Computed values

r²SCAN gives Ti<sub>2</sub>CrRh (space group Fm-3m, No. 225) a volume per atom of 14.4 A^3/atom.
r²SCAN gives Ti<sub>4</sub>C<sub>3</sub>Sb (space group R-3m, No. 166) a volume per atom of 12.6 A^3/atom.
r²SCAN predicts that La<sub>2</sub>Ni<sub>3</sub>P<sub>4</sub> (space group P-4m2, No. 115) has a volume per atom of 16.6 A^3/atom.
HSE06 predicts that NiAsO3 (space group P-31m) has a volume per atom of 12.5 A^3/atom.
r²SCAN gives covellite CuS (space group P6<sub>3</sub>/mmc, No. 194) a volume per atom of 16.8 A^3/atom. As measured, it has a volume of 17.01 Å³/atom (diffraction).
PBEsol predicts that C15 HfNi2 (space group Fd-3m) has a volume per atom of 13.3 A^3/atom. Experiment gives it a volume of 13.72 Å³/atom (diffraction).
r²SCAN gives GdB<sub>3</sub>O<sub>6</sub> (space group C2/c, No. 15) a volume per atom of 9.8 A^3/atom. Measurements on it find a volume of 9.81 Å³/atom (diffraction).
HSE06 predicts that Y<sub>2</sub>(SeO<sub>3</sub>)<sub>2</sub>(SeO<sub>4</sub>) (space group C2/c, No. 15) has a volume per atom of 13.7 A^3/atom.